First-principles data

Within r2SCAN+rVV10, tetragonal ScSrAs (I4/mmm) is found to have a minimum scandium–arsenic bond distance d_min of 2.92 angstrom and a minimum strontium–arsenic bond distance d_min of 3.24 angstrom. Within r2SCAN+rVV10, monoclinic YPmCl₃ (C2/m) is found to have an effective mass of electrons of 1.70 m_e. orthorhombic Sn₂LaSe₄ (Cmcm) was studied in r2SCAN+rVV10, where its DOS at the Fermi level equals 0.46 per eV per atom. Within r2SCAN+rVV10 shifted to the HSE06 gap, Cs2GeCl6 (Fm-3m) is found to have a direct optical absorption onset E_onset at 10 μm⁻¹ of 4.68 eV, a direct-transition absorption coefficient α(589 nm) of 0.00 per μm and an ideal solar cell efficiency η (thickness L = 0.5 μm, direct absorption) of 0.1 %. Within r2SCAN meta-GGA, orthorhombic ZnBaO₂ (Cmcm) is found to have an elastic stiffness constant C44 of 36.1 GPa, an elastic stiffness constant C55 of 44.1 GPa and an elastic stiffness constant C66 of 49.5 GPa. orthorhombic SnCu₂Ca₂ (Immm) was studied in r2SCAN meta-GGA, where its number of electrons in occupied 3d states per Cu atom equals 9.8, its normalized first moment of the occupied Cu 3d projected density of states about EF equals -3.20 eV, its number of electrons in occupied 5s states per Sn atom equals 1.6, its normalized first moment of the occupied Sn 5s projected density of states about EF equals -7.68 eV, its number of electrons in occupied 5p states per Sn atom equals 4.1 and its normalized first moment of the occupied Sn 5p projected density of states about EF equals -2.45 eV. Within r2SCAN meta-GGA, tetragonal CeK₂RbF₈ (I-4m2) is found to have a mean atomic volume of 18.3 Å³ per atom. orthorhombic In₆YSr₅ (Immm) was studied in r2SCAN meta-GGA, where its mean atomic volume equals 32.0 Å³ per atom. rhombohedral CdCuF₆ (R-3) was studied in r2SCAN meta-GGA, where its DOS at the Fermi level equals 0.20 per eV per atom. orthorhombic InAgY (Pnma) was studied in r2SCAN meta-GGA, where its interband ε2 at 3 eV equals 9.3 and its interband ε2 at 5 eV equals 7.8. Within r2SCAN meta-GGA, monoclinic BeNi₂Sc₂ (C2/c) is found to have a mean Bader basin volume V_Bader of Sc of 11.5 Å3, a mean Bader basin volume V_Bader of Ni of 21.9 Å3 and a mean Bader basin volume V_Bader of Be of 6.3 Å3. Within r2SCAN+rVV10, monoclinic Mg₃Se₂S (Cc) is found to have an energy offset between the first and second valence bands of 0.00 eV. Within r2SCAN meta-GGA, monoclinic Ba₅P (C2/m) is found to have a product of resistivity and electron mean free path along the least favourable axis of 118 ×10⁻¹⁶ Ω m². Within r2SCAN meta-GGA, tetragonal CuMg₂Sc₃ (P4/mmm) is found to have an interband ε2 at 0.5 eV of 64, an interband ε2 at 0.75 eV of 42, an interband ε2 at 1 eV of 36, an interband ε2 at 1.25 eV of 22, an interband ε2 at 1.5 eV of 19 and an interband ε2 at 2 eV of 13. Within r2SCAN meta-GGA, orthorhombic FeMo₂W (Cmmm) is found to have a product of resistivity and electron mean free path along the least favourable axis of 29.1 ×10⁻¹⁶ Ω m². Within r2SCAN+U, Pb2ZnCoO6 (R3) is found to have a calculated bandgap energy of 0.00 eV. tetragonal CuPt₂Rh (I4/mmm) was studied in r2SCAN meta-GGA, where its small-sphere absorption in water over the 400–700 nm range equals 10 μm²/μm³ and its small-sphere absorption in water over the 700–1350 nm range equals 2.2 μm²/μm³. rhombohedral Zn₇Ti₆ (R-3m) was studied in r2SCAN meta-GGA, where its mean Bader basin volume V_Bader of Ti equals 13.7 Å3 and its mean Bader basin volume V_Bader of Zn equals 16.4 Å3. hexagonal ZnSr₂Ge₂Si (P6₃/mmc) was studied in r2SCAN meta-GGA, where its elastic stiffness constant C11 equals 116 GPa, its elastic stiffness constant C12 equals 32.7 GPa, its elastic stiffness constant C13 equals 30.1 GPa, its elastic stiffness constant C33 equals 74.0 GPa and its elastic stiffness constant C44 equals 40.5 GPa. monoclinic Nb₄P₂S₂₁ (C2) was studied in r2SCAN+rVV10, where its elastic stiffness constant C11 equals 25.6 GPa, its elastic stiffness constant C12 equals 10.5 GPa, its elastic stiffness constant C13 equals 11.2 GPa, its elastic stiffness constant C22 equals 23.5 GPa, its elastic stiffness constant C23 equals 13.1 GPa and its elastic stiffness constant C33 equals 96.7 GPa. hexagonal CuMnMg₁₄ (P-6m2) was studied in r2SCAN meta-GGA, where its magnetic moment per atom equals 0.25 μ_B/atom. tetragonal Fe₂YbSi₂ (I4/mmm) was studied in r2SCAN meta-GGA, where its Yb-5d N(EF) per eV per Yb atom equals 0.28, its Yb-4f N(EF) per eV per Yb atom equals 2.55, its Fe-3d N(EF) per eV per Fe atom equals 0.48 and its Si-3p N(EF) per eV per Si atom equals 0.22. Within r2SCAN meta-GGA, monoclinic Ga₂Cu₂Ba₃ (C2/m) is found to have an absolute value of eQV_zz/h at the gallium nucleus of 18.5 MHz and a highest nuclear quadrupole resonance frequency of gallium of 9.35 MHz. orthorhombic CoTaZr (Fmmm) was studied in r2SCAN meta-GGA, where its elastic stiffness constant C44 equals 30.2 GPa, its elastic stiffness constant C55 equals 58.6 GPa and its elastic stiffness constant C66 equals 41.6 GPa. Within r2SCAN meta-GGA, monoclinic Al₃W₂V₄C₃ (C2/c) is found to have an average interband ε₂ between 800 and 2500 nm of 24. Within r2SCAN+rVV10, the Mössbauer hyperfine parameters of 119Sn in tetragonal Sn₂HgMgP₄ (I-4) is found to have a site-averaged isomer shift δIS (CaSnO₃ or SnO₂ reference) of 1.61 mm/s. trigonal Ta₂C (P-31m) was studied in r2SCAN meta-GGA, where its Ta-5d N(EF) per eV per Ta atom equals 0.41 and its C-2p N(EF) per eV per C atom equals 0.066. Ba3SrAg4 (Pmm2) was studied in r2SCAN meta-GGA, where its color coordinate L* equals 77, its a* coordinate in CIELAB color space equals -1, its yellowness (b*) equals 5 and its CIE 1976 a,b chroma equals 5. Within r2SCAN+U, Pb2CdNpO6 (P21/c) is found to have a magnetic moment per atom of 0.00 μ_B/atom. orthorhombic AgLaAs₂ (Pbcm) was studied in HSE06 hybrid DFT, where its calculated bandgap energy equals 0.00 eV. Experiment gives AgLaAs2 (Pbcm) a band gap of 0 eV (a metal, no gap). Within r2SCAN + SOC, rhombohedral YSr₂AsO₆ (R-3) is found to have a valence-band spin splitting of 0.00 meV, a valence-band spin-splitting constant of 0.00 eV Å, a CB spin splitting of 0.00 meV and a conduction-band spin-splitting constant α of 0.00 eV Å. tetragonal TaTi₁₅O₃₂ (P-4m2) was studied in r2SCAN+U, where its mean Bader basin volume V_Bader of Ti equals 6.9 Å3, its mean Bader basin volume V_Bader of Ta equals 9.1 Å3 and its mean Bader basin volume V_Bader of O equals 13.8 Å3.